DFT results

trigonal ZrW2MoN4 in P3m1, +2% uniaxial strain along [11-20]; GGA-PBEsol; volume per atom 10.5 Å³ per atom
rhombohedral ordered In0.75Al0.25P in R3m, -1% biaxial strain in the (0001) plane; GGA-PBEsol; wavenumber of the lowest-lying optical phonon at the Brillouin zone centre (negative if imaginary) 43.22 cm-1
tetragonal In4NPAs2 in P-42m; PET-OMat-S (machine-learned potential); wavenumber of the lowest-lying optical phonon at the Brillouin zone centre (negative if imaginary) 57.95 cm-1
rhombohedral InAlO3 in R3m, -2% biaxial strain in the (11-20) plane; GGA-PBEsol; calculated energy band gap 2.22 eV
monoclinic Ru2Ni2CuAl5 in P2/m, +2.4% uniaxial strain along [001]; revTPSS; calculated energy band gap 0.00 eV
tetragonal Ta4Ag in I4/mmm; SevenNet-l3i5 (machine-learned potential) (remark: doubtful: it relaxed to a cell whose proportions differ from the given one's by over 8%); Voigt–Reuss–Hill shear modulus 29.91 GPa; E_VRH 85.45 GPa; elastic constant C11 219.4 GPa; elastic constant C12 180.9 GPa; elastic constant C13 196.0 GPa; elastic constant C33 211.9 GPa
hexagonal Ni2AsBi in P-6m2, +1.5% biaxial strain in the (0001) plane; GGA-PBEsol; N(E) within ~0.2 eV of E_F 0.647 states/eV per atom; ⟨v_F⟩ 5.347 10⁵ m/s; E(ε) − E(0) 2.494 meV atom⁻¹; half-trace of the in-plane stress tensor (compression negative) 1.628 GPa
NaCl-type SnSb, +1% uniaxial strain along [111]; WC (remark: doubtful: the k-mesh, or the interpolation on it, may be too coarse); N(E) within ~0.2 eV of E_F 0.482 states/eV per atom; ⟨v_F⟩ 13.04 10⁵ m/s
Pt; r²SCAN; N(E) within ~0.2 eV of E_F 1.760 states/eV per atom; ⟨v_F⟩ 4.317 10⁵ m/s; Voigt–Reuss–Hill shear modulus 53.56 GPa; E_VRH 150.8 GPa; elastic constant C11 331.5 GPa; elastic constant C12 242.6 GPa [measured: shear modulus = 64 GPa (fcc), Young's modulus = 172 GPa (in tension), C11 = 347 GPa (fcc), C12 = 254 GPa (fcc)]
Zr5CN4 in I4/m; MACE-MPA-0 (machine-learned potential); bulk modulus B_0 244 GPa
orthorhombic RbO in Immm; r²SCAN; calculated E_g^dir 2.372 eV
monoclinic LiAg3Rh2O6 in C2/m; MACE-MPA-0 (machine-learned potential); bulk modulus B_0 92 GPa [measured: bulk modulus = 106 GPa (293 K, synchrotron powder XRD in a diamond anvil cell)]
hexagonal K3Sb, at 1.5 GPa; PBEsol+SOC; calculated E_g^dir 0.444 eV [measured: K3Sb (α, P63/mmc) at ambient pressure: band gap = 1.1 eV]
monoclinic CoNi3Ge2Si2 in Pm, +1.5% uniaxial strain along [001]; GGA-PBEsol; volume per atom 12.4 Å³ per atom
monoclinic SnGe2N4 in Pm; MACE-MPA-0 (machine-learned potential) (remark: without LO-TO splitting); maximum zone-center phonon frequency (no LO-TO splitting) 806 cm-1
hexagonal SiC in P63mc; PET-OMat-S (machine-learned potential); volume per atom 10.5 Å³ per atom [measured: SiC (R3m): volume = 10.33 Å³/atom (diffraction)]
3R-MoS2, at 1 GPa; GFN1-xTB (tight binding) (remark: doubtful: it relaxed to a cell whose proportions differ from the given one's by over 8%); volume per atom 17.5 Å³ per atom [measured: MoS2 (R3m) at ambient pressure: volume = 17.73 Å³/atom (diffraction)]
GeSi5N8 in I-4, +4.5% biaxial strain in the (100) plane, other dimensions held; GGA-PBEsol; E(ε) − E(0) 64.43 meV atom⁻¹; half-trace of the in-plane stress tensor (compression negative) 21.40 GPa
trigonal CoAuCu in P3m1, at 2.5 GPa; GGA-PBE; net magnetization 0.00 μ_B/atom
B1 ZnTe; LDA; elastic constant C44 21.57 GPa; ν_H 0.324; aggregate compressional wave velocity V_P 3.849 km/s; transverse acoustic velocity v_T in polycrystalline form 1.962 km/s; Θ_D (elastic) 232.5 K [measured: ZnTe (F-43m): Poisson's ratio = 0.31, longitudinal speed of sound = 3.8 km/s (298 K), Debye temperature = 223 K]
cubic ZnS; GGA-PBEsol; static dielectric constant 9.0 [measured: static permittivity = 8.3 (sphalerite, mineral)]
trigonal Mo2TiN3 in P-3m1, at 1.5 GPa; rSCAN; N(E) within ~0.2 eV of E_F 0.465 states/eV per atom
trigonal ordered In0.5Ga0.5N in P3m1, at 9 GPa; GGA-PBEsol; volume change -5.087 %
orthorhombic OsB2; r²SCAN; volume per atom 9.2 Å³ per atom [measured: volume = 9.18 Å³/atom (diffraction)]